First-principles data

Formula	Symmetry	System	Functional	Remark	Result	measured
tetragonal YPt2Zn	No. 139	-	r2SCAN	-	resistivity times mean free path, ρλ (in the basal plane) 27.26 10⁻¹⁶ Ω m²; resistivity times mean free path, ρλ (along c) 7.037 10⁻¹⁶ Ω m²	-
Zn3Se2Te	Imm2	-	GLLB-SC	-	electron effective mass 0.10 electron masses	-
tetragonal PtV2Si2	No. 127	-	r2SCAN	-	resistivity from phonons at 300 K (in the basal plane) 90.64 μΩ cm; resistivity from phonons at 300 K (along c) 65.35 μΩ cm; electron-phonon coupling constant λ 0.659; electrons' mean free path at 300 K 2.533 nm	-
cubic AgBC4N4	No. 215	-	DD-RSH-CAM	-	calculated smallest direct gap 9.275 eV	-
cubic HfSi7	No. 225	-	PET-OMat-S (machine-learned potential)	-	formation energy 0.2 eV per atom	-
tetragonal ZrNi2P2	No. 139	-	PBEsol	-	density of states within about 0.2 eV of the Fermi level 0.378 states/eV per atom	-
tetragonal SrS2	No. 140	at a pressure of 3 GPa	HSE12	-	calculated band gap 2.7 eV	SrS2 (C2/c): band gap 2.47 eV (nanostructure, diffuse reflectance)
MoN2F4	P-1	at 2 GPa	r²SCAN+rVV10	-	calculated band gap 0.4 eV	-
monoclinic SrAg2GaSn	No. 5	-	r2SCAN	-	density of states within about 0.4 eV of the Fermi level 0.389 states/eV per atom	-
tetragonal Mo2IrNi	No. 139	-	SCAN	doubtful: it includes the strain energy of another functional's geometry	formation energy -0.2 eV per atom	-
trigonal PtSnS2Te2	No. 156	-	r²SCAN+D3(BJ)	-	density of states within about 0.2 eV of the Fermi level 0.234 states/eV per atom	-
monoclinic Cs2BaSn2Te4	No. 12	-	MS1	-	volume 44 Å³ per atom	-
orthorhombic Cs4KClI4	No. 71	-	r2SCAN	-	highest zone-centre vibration of the computed cell 128.4 cm⁻¹	-
KLi4CuO2Se	P4/mmm	-	PBEsol	-	lowest optical phonon at the zone centre (negative if imaginary) 56.07 cm⁻¹; mean electronic relative permittivity 4.024; long-wavelength refractive index (mean over directions) 2.006	-
tetragonal Al2BAs3	No. 119	ε_biax = +1.5% in the (001) plane, all other strains zero	DSH	-	calculated band gap 1.5 eV	-
MoIn2SbO8	Cmmm	-	PBEsol	not the ground state	formation energy -1.7 eV per atom	-